{"compound": "1T-PtSSe", "system": "two-dimensional crystal, 1-layer-thick film", "method": "rev-vdW-DF2", "remark": "doubtful", "conduction band minimum below the vacuum level [eV]": 4.18}
{"compound": "SrCa2F6", "space_group": "Immm, #71", "method": "DFT (PBE)", "lattice parameter a [Å]": 3.986, "unit cell dimension b [Å]": 5.637, "unit cell dimension c [Å]": 11.90, "ρ [g/cc]": 3.500, "average nearest-neighbor distance ⟨d_NN⟩ [Å]": 2.404, "shortest interatomic distance [Å]": 2.389}
{"compound": "Fe2AlB2 (1 0 0)", "space_group": "Cmmm, #65", "system": "slab thickness = 7.2 Å", "method": "PET-OMat-S (machine-learned potential)", "surface formation energy [J/m²]": 2.82}
{"compound": "Ru2CoCu (1 1 0)", "space_group": "Pmmm, #47", "system": "slab thickness = 6.3 Å", "method": "PW91", "remark": "doubtful", "density of states within about 0.2 eV of the Fermi energy [states/eV per atom]": 1.425}
{"compound": "TaWS4", "space_group": "P-6m2, #187", "system": "point defect F_{i}⁰, cell size N_atoms = 24", "method": "PBE+D3(BJ)", "largest atomic shift in the host crystal [Å]": 0.646}
{"compound": "HfTiN2", "space_group": "C2/m", "system": "(010) surface, 9.3 Å film", "method": "r2SCAN meta-GGA", "density of states within about 0.2 eV of the Fermi energy [states/eV per atom]": 0.386}
{"compound": "cubic lithium bismuthide", "space_group": "Fm-3m, #225", "system": "point defect Te_{Bi}, 1 in every 8 substituted", "method": "r2SCAN+D4", "remark": "doubtful: the moment doesn't fit the electron count, so bands are partly filled on this k-mesh", "total spin magnetic moment of the cell [μB]": 0.778, "largest local magnetic moment (spin contribution) [μB]": 0.026}
{"compound": "iron(II) sulfide (0 0 1)", "space_group": "Pnma, #62", "system": "slab thickness = 8.4 Å", "method": "WC", "remark": "doubtful", "electron work function [eV]": 5.06}
{"compound": "rhombohedral bismuth triiodide", "method": "PET-OMat-S+D3(BJ) (machine-learned potential)", "volume [Å3/atom]": 42.1, "experimental value": "volume 42.23 Å³/atom (diffraction)"}
{"compound": "TaW", "space_group": "Cmmm, #65", "system": "point defect Fe_{W}, 25% Fe-doped", "method": "DFT (PBE)", "density of states within about 0.4 eV of the Fermi energy [states/eV per atom]": 0.694, "DOS spin polarization near E_F [%]": 15.22, "total spin magnetic moment of the cell [μB]": 0.734, "largest local magnetic moment (spin contribution) [μB]": 1.231}
{"compound": "ordered InTe0.25Se0.25S0.5", "space_group": "Cm, #8", "system": "two-dimensional crystal, 1-layer-thick film", "method": "rev-vdW-DF2", "remark": "doubtful", "ionization potential (IP) [eV]": 5.76}
{"compound": "As2Te3", "system": "neutral Te-on-As antisite in a sheet, 30-atom cell", "method": "r2SCAN meta-GGA", "remark": "doubtful", "ionization potential (IP) [eV]": 4.69}
{"compound": "WTi3C4", "space_group": "R-3m, #166", "system": "point defect Ta_{Ti} (site 2 of 2), 1 in every 12 substituted", "method": "DFT-LDA", "remark": "doubtful: it includes the strain energy of another functional's geometry", "energy of substitution [eV]": 0.15}
{"compound": "Si4Ge3C", "space_group": "P-43m, #215", "method": "GFN1-xTB (tight binding)", "density of states within about 0.4 eV of the Fermi energy [states/eV per atom]": 0.167, "arithmetic mean of the Voigt and Reuss shear moduli [GPa]": 46.54, "isotropic Young's modulus in the Voigt–Reuss–Hill (VRH) scheme [GPa]": 120.8, "alloy formation enthalpy from the F-43m parent compounds SiGe and SiC [meV/atom]": 138.2, "Poisson's ratio (Voigt–Reuss–Hill average)": 0.298, "estimated Vickers hardness (empirical correlation) [GPa]": 7.027}
{"compound": "quartz-type germanium dioxide (0001)", "system": "slab thickness = 7.7 Å", "method": "optB86b-vdW", "conduction band minimum below the vacuum level [eV]": 5.88}
{"compound": "IrCoNiSi6 (11-20)", "space_group": "P3m1, #156", "system": "slab thickness = 3.9 Å", "method": "DFT-LDA", "electron work function [eV]": 4.83}
{"compound": "Cr2MnO4", "space_group": "Fd-3m", "method": "PET-OMat-S (machine-learned potential)", "remark": "not the ground state", "volume [Å3/atom]": 11.4, "experimental value": "volume 10.72 Å³/atom (diffraction)"}
{"compound": "ordered PbS0.5Se0.5 (11-20)", "space_group": "R-3m, #166", "system": "slab thickness = 4.3 Å", "method": "DFT (PBE)", "average nearest-neighbor distance ⟨d_NN⟩ [Å]": 2.758, "film thickness (nucleus to nucleus) [Å]": 1.987, "shortest interatomic distance [Å]": 2.725}
{"compound": "ordered Hf0.2Zr0.8N", "space_group": "R-3m, #166", "system": "point defect Sn_{Zr} (site 1 of 2), 8.33% Sn-doped", "method": "r2SCAN meta-GGA", "density of states within about 0.4 eV of the Fermi energy [states/eV per atom]": 0.301}
{"compound": "K5Cl3Br2", "space_group": "C2/m", "method": "r2SCAN meta-GGA", "E_form [eV/atom]": -2.16}
{"compound": "ordered NiGe0.5Si0.5", "space_group": "Pmc21, #26", "method": "PET-OMat-S (machine-learned potential)", "volume [Å3/atom]": 12.9}
{"compound": "ordered ZnS0.5Se0.5 (0 1 0)", "space_group": "Pmc21, #26", "system": "slab thickness = 6.8 Å", "method": "DFT (PBE)", "surface formation energy [J/m²]": 0.29}
{"compound": "WTiSe4", "system": "two-dimensional crystal", "method": "WC", "E_form [eV/atom]": -0.73}
{"compound": "BiSbSe2I2", "space_group": "P21/m, #11", "method": "PET-OMat-S+D3(BJ) (machine-learned potential)", "lowest zone-center optical phonon frequency (negative if imaginary) [1/cm]": 24.34}
{"compound": "Si3H", "system": "two-dimensional crystal, Cl substituted for the outermost H atoms", "method": "r2SCAN meta-GGA", "conduction band minimum below the vacuum level [eV]": 4.70}
{"compound": "ordered Al0.625In0.375P0.75As0.25", "space_group": "C2, #5", "method": "HSEsol", "remark": "doubtful: it includes the strain energy of another functional's geometry", "alloy formation enthalpy from the I212121 parent compounds In4P3As and Al4P3As [meV/atom]": 9.578}
{"compound": "bismuth trifluoride", "space_group": "Pnma, #62", "method": "HSE06@PBE", "calculated minimum direct band gap [eV]": 6.736}
{"compound": "ditantalum silicide", "space_group": "I4/mcm, #140", "system": "point defect Si_{Ta}⁰, supercell size: 24 atoms, chemical potential limit: Si-rich", "method": "DFT (PBEsol)", "remark": "doubtful: it includes the strain energy of another functional's geometry", "ΔE_f [eV]": 1.13}
{"compound": "LiCaP", "space_group": "P31m, #157", "method": "WC", "calculated largest energy gap near the Fermi level [eV]": 1.329, "calculated occupied-unoccupied gap [eV]": 1.329}
{"compound": "GaAlO3 (0001)", "space_group": "R-3, #148", "system": "slab thickness = 8.9 Å", "method": "DFT (PBE)", "average nearest-neighbor distance ⟨d_NN⟩ [Å]": 1.870, "film thickness (nucleus to nucleus) [Å]": 6.972, "shortest interatomic distance [Å]": 1.790}
{"compound": "silver", "system": "film, in (111) orientation,, about 9 Å thick, with copper in place of the outermost silver", "method": "WC", "electron work function [eV]": 4.62}
{"compound": "SnSSe", "space_group": "P21/m, #11", "system": "two-dimensional crystal, 1-layer-thick film", "method": "HSE06+D3(BJ)", "calculated minimum direct band gap [eV]": 1.823}